First-principles data

- CoPd5 (space group Cmmm, no. 65), external pressure of 5 GPa: PBEsol average volume per atom 13.7 Å³ per atom
- C28H30O2S2 (space group P-1, no. 2), external pressure of 3 GPa: r2SCAN+D4 (remark: doubtful: the cell isn't fully relaxed) average volume per atom 8.0 Å³ per atom [experiment: C28H30O2S2 (P-1) at ambient pressure: volume = 9.95 Å³/atom (293 K, diffraction)]
- WRh3 (space group I4/mmm, no. 139): PBEsol average volume per atom 13.9 Å³ per atom [experiment: WRh3 (P63/mmc): volume = 14.00 Å³/atom (diffraction)]
- VNiAs (space group Pnma): r²SCAN average volume per atom 12.8 Å³ per atom
- BaSrTi2Sn4O12 (space group I4mm, no. 107), (001) plane strained biaxially by +1%: PBEsol average volume per atom 13.1 Å³ per atom
- ZrRuCoIn (space group F-43m): r²SCAN average volume per atom 16.0 Å³ per atom
- Cu2CdSiS4 (space group Ama2, no. 40): PBEsol average volume per atom 19.3 Å³ per atom [experiment: Cu2CdSiS4 (Pmn21): volume = 19.24 Å³/atom (diffraction)]
- Ag4Cu3Al (space group I4/mmm, no. 139): r²SCAN average volume per atom 14.8 Å³ per atom
- V4Pd (space group Fmmm, no. 69), external pressure of 12 GPa: SevenNet-l3i5 (machine-learned potential) average volume per atom 13.2 Å³ per atom
- Cs2ReF6 (cesium hexafluororhenate(IV)) (space group P-3m1, no. 164): PBEsol average volume per atom 18.6 Å³ per atom
- CuAsO4 (space group C2/m): r2SCAN+D3(BJ) average volume per atom 10.5 Å³ per atom
- Ru4O5 (space group Cmcm): PBEsol average volume per atom 10.3 Å³ per atom
- ZrTiSe4 (space group C2/m, no. 12): PBEsol average volume per atom 23.4 Å³ per atom [experiment: ZrTiSe4 (P2/m): volume = 23.13 Å³/atom (diffraction)]
- Ta5Al3 (space group I4/mcm, no. 140): PBEsol average volume per atom 16.7 Å³ per atom
- TaGe (space group P6_3/mmc, no. 194): TPSS average volume per atom 21.5 Å³ per atom
- Ga4AlB3P8 (space group Pmm2): r²SCAN average volume per atom 16.8 Å³ per atom
- wurtzite CdSe (space group P63mc), -1.2% uniaxial strain along [1-100]: HSE06 average volume per atom 28.9 Å³ per atom [experiment: unstrained CdSe (P63mc): volume = 28.05 Å³/atom (diffraction)]
- Ag3ZrSe4 (space group Pmm2, no. 25): PET-OMat-S (machine-learned potential) average volume per atom 28.0 Å³ per atom
- Fe2Co3 (space group P3m1), -1% uniaxial strain along [0001]: r²SCAN average volume per atom 11.2 Å³ per atom
- Ca3BiClBr2 (space group P4/mmm): SevenNet-0+D3(BJ) (machine-learned potential) average volume per atom 32.0 Å³ per atom
- CsReF6 (space group R-3, no. 148): r²SCAN average volume per atom 18.4 Å³ per atom [experiment: volume = 18.11 Å³/atom (diffraction)]
- Sr3CaS4 (space group P4/mmm, no. 123): LDA average volume per atom 24.9 Å³ per atom
- CsCaSbCl6 (space group P312, no. 149): LDA (remark: doubtful: it relaxed to a cell whose proportions differ from the given one's by over 8%) average volume per atom 31.3 Å³ per atom
- MnNi2Ga (space group P4/mmm, no. 123): PBEsol (remark: not the ground state) average volume per atom 11.7 Å³ per atom
- cubic K2TeBr6 (space group Fm-3m): PBEsol average volume per atom 33.3 Å³ per atom [experiment: volume = 34.47 Å³/atom (diffraction)]
- ZrNiAuSi2 (space group I-4m2, no. 119): LDA average volume per atom 14.8 Å³ per atom
- KMg4PAs2 (space group P4/mmm, no. 123), external pressure of 2 GPa: PBEsol average volume per atom 22.7 Å³ per atom
- KPb2F5 (space group I4/mmm, no. 139): rev-vdW-DF2 average volume per atom 18.0 Å³ per atom
- CaLaMg (space group I4mm): rMS-RPBEl average volume per atom 35.3 Å³ per atom
- KLiMnCl6 (space group P312, no. 149): HISS average volume per atom 26.5 Å³ per atom
- Ag2InGaS4 (space group P-3m1, no. 164): HSE06 average volume per atom 22.3 Å³ per atom
- Sn3O4 (tritin tetraoxide) (space group Pbam, no. 55): r²SCAN average volume per atom 16.4 Å³ per atom